DFT results

[G₀W₀@PBE] CaAlSiN3 (Cc), on the r2SCAN structure: theoretical least direct gap = 5.45 eV [observed: CaAlSiN3 (orthorhombic, Cmc21): band gap 4.91 eV]
[HSE06+D3] hexagonal WC (P-6m2): isotropic shear modulus = 339 GPa, isotropic Young's modulus = 812 GPa, isotropic Poisson's ratio = 0.199, elastic constant C11 = 825 GPa, elastic constant C12 = 272 GPa, elastic constant C13 = 186 GPa [observed: shear modulus 304 GPa (polycrystal, ultrasonic velocities to 14 GPa), Young's modulus 700 GPa (approximate), Poisson's ratio 0.21 (ceramic, typical value), C11 720 GPa (single crystal, ultrasonic pulse-echo), C12 254 GPa (single crystal), C13 267 GPa (single crystal)]
[HSEsol] C14 HfMn2 (P63/mmc): formation energy = -0.01 eV/atom [observed: formation enthalpy -61 kJ/mol (give or take 0.021, by direct synthesis calorimetry)]
[vdW-DF3-opt2] NaCl-type LaSb: volume = 34.3 Å³/atom [observed: volume 34.17 Å³/atom (diffraction)]
[B3LYP] Y3Sc2Al3O12 garnet: volume = 11.9 Å³/atom [observed: volume 11.55 Å³/atom (diffraction)]
[DFT (r2SCAN)] Heusler Co2MnSi (Fm-3m): formation energy = -0.48 eV/atom [observed: formation enthalpy -169 kJ/mol, or -0.439 eV per atom (at 298 K, by direct synthesis calorimetry)]
[B3LYP] holmium orthoferrite (HoFeO3): static dielectric constant = 31.2
[DFT (PBE)] AlN: isotropic shear modulus = 120 GPa, isotropic Young's modulus = 299 GPa, isotropic Poisson's ratio = 0.242, elastic constant C11 = 373 GPa, elastic constant C12 = 127 GPa, elastic constant C13 = 97.8 GPa [observed: shear modulus 130.8 GPa, Young's modulus 350 GPa (typical value), Poisson's ratio 0.24 (ceramic, 298 K, hot-pressed), C11 410 GPa (wurtzite, 300 K), C12 149 GPa, C13 100 GPa (wurtzite, 300 K)]